DFT results

formula  symmetry  system  lab value  method  remark  result
CdRh2Al  Fm-3m  -  -  PBEsol  -  volume 14.6 Å³ per atom
tetragonal HgBe₄S₅  I4̄m2, #119  under uniaxial strain of -3% in the [110] direction  -  r2SCAN  -  energy relative to the unstrained cell 4.308 meV/atom; uniaxial stress, positive in tension -2.740 GPa
B2 CoAl  Pm-3m  +2.4% shear strain between [110] and [001]  -  HSE06  -  lowest optical phonon at the zone centre (negative if imaginary) 323.7 cm⁻¹
cubic Si  Ia3̄, #206  under uniaxial strain of -1.2% in the [111] direction  unstrained Si (Ia-3): volume 18.26 Å³/atom (diffraction)  vdW-DF3-opt1  -  volume 18.2 Å³ per atom
tetragonal GaAl₄N₂P₃  I4̄m2, #119  -  -  HSE06  -  lowest optical phonon at the zone centre (negative if imaginary) 95.97 cm⁻¹
rhombohedral AlGeSb  R3̄m, #166  -  -  PET-OMAD-S (machine-learned potential)  metallic, and in good metals electrons carry most of the heat; the lattice part leaves out scattering by electrons, so may be too high  lowest optical phonon at the zone centre (negative if imaginary) 42.17 cm⁻¹; mean lattice thermal conductivity at 300 K 14.06 W/(m K); lattice thermal conductivity across the c axis at 300 K 14.52 W/(m K); lattice thermal conductivity along the c axis at 300 K 13.14 W/(m K); mean lattice thermal conductivity at 300 K with a single isotope of each element 14.50 W/(m K)
BaPt4Cd  F-43m  +2% biaxial strain in the (001) plane  -  r2SCAN+SOC  -  density of states within about 0.2 eV of the Fermi level 0.755 states/eV per atom; energy relative to the unstrained cell 7.083 meV/atom; mean in-plane stress, positive in tension 2.689 GPa
Mg2GeSiAs4  I-4  -  -  HSE06  -  elastic constant C13 50.98 GPa; elastic constant C33 75.59 GPa; elastic constant C44 44.12 GPa; Poisson's ratio (Hill average) 0.289; longitudinal speed of sound in a polycrystal 5.176 km/s; transverse speed of sound in a polycrystal 2.821 km/s